First-principles data

LiAgSe [P4/nmm, #129], (001)-plane biaxial strain: +1%
functional: PBEsol
lattice constant a: 4.023 Å
lattice constant c: 6.469 Å
density: 6.148 g/cm³
mean distance to the nearest neighbour: 2.593 Å
shortest distance from Ag to its first shell of neighbours: 2.672 Å
longest distance from Ag to its first shell of neighbours: 2.999 Å

LiMg2Tl [Fm-3m, #225]
functional: WC
density of states within about 0.2 eV of the Fermi level: 0.278 states/eV per atom
mean Fermi velocity: 7.095 10⁵ m/s

wurtzite MgS, (0001)-plane biaxial strain: +0.8%
functional: PET-OMat-S (machine-learned potential)
volume: 23.3 Å³ per atom
experimental value: unstrained MgS (Fm-3m): volume 17.61 Å³/atom (diffraction)

cubic KBH4 [F-43m, #216], +1% [110] uniaxial strain
functional: r2SCAN
hole mass (harmonic mean over directions): 1.579 m_e
energy relative to the unstrained cell: 0.044 meV/atom
uniaxial stress, positive in tension: 0.239 GPa